According to r2SCAN+rVV10, beta-MnO2 [P42/mnm] has a total magnetic moment per atom of 0.00 μB per atom. At the HSE06@PBE level, trigonal ordered In0.25Ga0.75Se0.5S0.5 [P3m1, trigonal] ((0001) in-plane biaxial strain of +1%) shows a calculated direct gap E_g,dir of 1.455 eV. According to PBE, tetragonal ordered Cd0.5Zn0.5O [P-4m2, tetragonal] (uniaxial strain ε = -0.75% along [100]) has a strain energy of 0.259 meV atom⁻¹ and a uniaxial tensile stress (negative in compression) of -0.569 GPa. At the LDA level, an ultrathin sheet of ordered Hf0.75Ti0.25SeTe (in the Hf3ZrSe4Te4 lattice) (remark: doubtful) shows a N(E) within ~0.2 eV of E_F of 0.245 states/eV per atom. At the rev-vdW-DF2 level, orthorhombic In2VPO8 [Amm2, orthorhombic] shows a reciprocal of the direction-averaged inverse hole effective mass of 1.689 m_e. According to PBE, TmHg [Pm-3m] has a total magnetic moment per atom of 0.65 μB per atom. According to PET-MAD-S 1.6 (machine-learned potential), trigonal HgPbBi2 intermetallic [P3m1, trigonal] has a ΔH_f of 0.16 eV atom⁻¹. According to LDA, tetragonal strontium titanium tin oxide (Sr2TiSnO6) [P4mm, tetragonal] ((001) in-plane biaxial strain of +0.75%) has an average volume per atom of 12.4 A^3/atom. At the PBE+U level, monoclinic strontium lanthanum cobalt oxide (SrLa2Co2O7) [Cm, monoclinic] shows an a-axis length of 5.496 Å, a b lattice parameter of 5.480 Å, a c of 10.70 Å and a conventional unit cell angle β of 104.7 degrees. In experiments on Sc2MnSe4 (Fd-3m), the ordered moment is 3.57 μB (for Mn, 1.25 K, neutron powder diffraction). At the r2SCAN level, cubic scandium manganese selenide (Sc2MnSe4) [Fd-3m, cubic] shows a maximum spin magnetic moment on a single atom of 4.340 μB. According to vdW-DF-cx, BaIn [Pm-3m] has a calculated electronic band gap of 0.00 eV. According to rev-vdW-DF2, trigonal CdGeSb2Te5 [P3m1, trigonal] ((0001) in-plane biaxial strain of -1.5%) has a strain component in the direction normal to (0001) of 1.599 %. According to PBE, ZrNbO4 [P21212] (remark: doubtful: a missing or small moment may come from starting with too little spin, or none) has a calculated electronic band gap of 0.00 eV. At the r2SCAN level, ScBP2 [P-3m1] (at 7.5 GPa) shows a N(E) within ~0.2 eV of E_F of 0.235 states/eV per atom. At the PET-MAD-S 1.6 (machine-learned potential) level, cubic lithium magnesium iodide (Li6MgI8) [Fm-3m, cubic] shows a frequency of the lowest Γ-point optical mode (negative values denote imaginary frequencies) of 51.06 cm-1. According to PBEsol, HfWVC3 [P-3m1] (at 15 GPa) has a N(E) within ~0.4 eV of E_F of 0.408 states/eV per atom. According to r2SCAN+rVV10, Mo4ZrN5 [Immm] has a calculated electronic band gap of 0.00 eV. According to LDA, hexagonal vanadium carbide (VC2) [P6/mmm, hexagonal] (in the VB2 lattice) (remark: doubtful) has an average Fermi velocity of 5.245 10⁵ m/s. At the PBEsol level, trigonal ordered Cd0.5Zn0.5Te [P3m1, trigonal] shows an average electron effective mass of 0.07 m_e. At the MACE-MPA-0+D3(BJ) (machine-learned potential) level, trigonal SiSSe [P3m1, trigonal] shows an average volume per atom of 19.5 A^3/atom. At the PBEsol+SOC level, Ti2SeS [P-6m2] (remark: doubtful: it includes the strain energy of another functional's geometry) shows a ΔH_f of -1.40 eV atom⁻¹. According to r2SCAN, rhombohedral lead silicide (PbSi7) [R3m, rhombohedral] has a frequency of the lowest Γ-point optical mode (negative values denote imaginary frequencies) of 49.85 cm-1. According to rev-vdW-DF2, trigonal WSSe [P3m1, trigonal] (in the GeSSe lattice) has a single-crystal elastic constant C13 of 6.28 GPa, a single-crystal elastic constant C33 of 27.54 GPa and a single-crystal elastic constant C44 of 17.02 GPa. According to GLLB-SC, orthorhombic GeSi2O6 [C222, orthorhombic] (uniaxial strain ε = -1% along [100]) has a calculated electronic band gap of 8.20 eV.